Compound; Symmetry; Case; experiment; Theory; Remark; Result
α-quartz silicon(IV) oxide; P3221, no. 154; biaxially strained by -2.4% in the (0001) plane; unstrained SiO2 (P42/mnm): optical gap 8.75 eV (single crystal, 290 K, optical absorption threshold); DFT-PBE; -; calculated smallest direct gap 6.051 eV
Si5C3; Cm; -; -; GFN1-xTB (tight binding); -; calculated smallest direct gap 0.337 eV
HfGeSi2O8; C2, no. 5; -; -; MACE-MPA-0+D3(BJ) (machine-learned potential); -; formation energy -2.78 eV/atom
TaIrSi2; Pmn21; -; -; DFT-r2SCAN; -; density of states within about 0.2 eV of the Fermi level 0.349 states/eV per atom
rock-salt HfC; Fm-3m; -; -; DFT-PBEsol; -; volume 12.3 Å³/atom
anti-Ruddlesden-Popper Sr4Sb2O; I4/mmm; -; -; DFT-PBEsol; doubtful: it includes the strain energy of another functional's geometry; formation energy -1.60 eV/atom
Ga3P2As; I-4m2, no. 119; -; -; rSCAN; -; formation energy -0.49 eV/atom
YGaAl2N4; P-42m, no. 111; uniaxial strain ∥ [001]: -1%; -; DFT-PBEsol; -; volume 12.4 Å³/atom
gold dioxide (AuO2); Fmmm, no. 69; relaxed from Fmmm structure 1; -; r²SCAN+rVV10; -; "lattice constant a 3.030 Å; density 8.110 g/cm³; mean distance to the nearest neighbour 1.958 Å; shortest distance from Au to another atom 1.958 Å"
niobium digermanide (NbGe2); I4/mmm, no. 139; MoSi2-type input structure; -; DFT-PBEsol; doubtful: it includes the strain energy of another functional's geometry; energy relative to the Fddd structure 32.53 meV/atom
In4TeSeS2; P3m1; +1.5% biaxial strain in the (0001) plane; -; DFT-HSE06; -; calculated band gap 0.71 eV
CoNi3Si4; Pm; -; -; GFN1-xTB (tight binding); -; volume 13.3 Å³/atom
WSiC2; P3m1; +1% uniaxial strain along [11-20], other dimensions held; -; DFT-PBEsol; -; density of states within about 0.2 eV of the Fermi level 0.349 states/eV per atom
BaPbSn2O6; P4/mmm, no. 123; -; -; DFT-PBEsol; doubtful; "density 8.196 g/cm³; mean distance to the nearest neighbour 2.211 Å; lattice constant c 8.184 Å; mean distance from the Sn site to its 6 nearest neighbours 2.048 Å"
Mo10Ge3Si3; Fmm2, no. 42; uniaxial strain ∥ [100]: -2.4%; -; DFT-PBE; -; "lattice constant a 4.823 Å; lattice constant b 13.94 Å; lattice constant c 13.90 Å; density 8.964 g/cm³; mean distance to the nearest neighbour 2.530 Å; shortest distance from Ge to its first shell of neighbours 2.573 Å"
In5Ga3Te3Se5; Cm; -1% uniaxial strain along [010]; -; PBE+D3(BJ); -; "longest distance from Te to its first shell of neighbours 2.818 Å; mean transverse strain 0.253 %"
bronze-phase titanium(IV) oxide; -; uniaxial strain ∥ [010]: +3.6%; TiO2 (TiO2 (B), C2/m): band gap 3.0 eV (n-type); DFT-PBE; -; calculated band gap 2.59 eV
Zr18Co5Sn4; Pm, no. 6; -; -; DFT-PBE; -; net magnetic moment 0.00 μB/atom
TiTaAl2; Pmmm; on the lattice of TiTaSi2; -; DFT-PBE; -; "mean distance to the nearest neighbour 2.596 Å; mean distance from the Al site to its 12 nearest neighbours 2.815 Å"
WMoS4; R3m, no. 160; biaxially strained by +0.75% in the (0001) plane; -; GFN1-xTB (tight binding); doubtful: it relaxed to a cell whose proportions differ from the given one's by over 8%; "hole mass (harmonic mean over directions) 0.634 m_e; energy relative to the unstrained cell 1.272 meV/atom; mean in-plane stress, positive in tension 1.580 GPa"
EuAg4In8; Fmmm, no. 69; -; -; PBE+U; -; volume 23.8 Å³/atom
MgTc4O8; R-3m, no. 166; -; -; SevenNet-l3i5 (machine-learned potential); -; "elastic constant C44 6.80 GPa; Poisson's ratio (Hill average) 0.427; longitudinal speed of sound in a polycrystal 4.153 km/s; transverse speed of sound in a polycrystal 1.479 km/s; elastic Debye temperature 220.1 K"
MgCl2; P42/mnm; -; -; DFT-PBEsol; -; hole mass (harmonic mean over directions) 1.528 m_e
Cu2TaNbO6; R-3; -; -; DFT-PBEsol; -; "density 7.548 g/cm³; mean distance to the nearest neighbour 1.971 Å; lattice constant a 5.158 Å; lattice constant c 14.23 Å; mean distance from the Cu site to its 6 nearest neighbours 2.415 Å"
NaLaZr2O6; I-42m, no. 121; biaxially strained by +2% in the (001) plane; -; PBE0@PBE; -; calculated band gap 6.25 eV
YZrS2; R-3m, no. 166; P = 3 GPa; -; WC; -; "density of states within about 0.2 eV of the Fermi level 0.467 states/eV per atom; mean Fermi velocity 7.397 10⁵ m/s"
Cs4Mg3MnF12; R-3m, no. 166; -; -; PBE+U; -; volume 16.9 Å³/atom
MgCd3Te4; P3m1, no. 156; uniaxially strained by +3% along [11-20], zero transverse strain; -; LAK; -; calculated smallest direct gap 1.460 eV
barium lead oxide (BaPbO3); Imma, no. 74; uniaxial strain ∥ [100]: -1.5%; -; DFT (LDA); doubtful; hole mass (harmonic mean over directions) 1.536 m_e
YLaTaNbO8; P2, no. 3; -; -; MACE-MPA-0 (machine-learned potential); -; formation energy -3.34 eV/atom
HfZr; P-6m2, no. 187; P = 3 GPa; -; DFT-PBE; -; volume 22.3 Å³/atom
LiH2OCl; Cmcm, no. 63; -; -; DFT-PBE; doubtful; hole mass (harmonic mean over directions) 1.678 m_e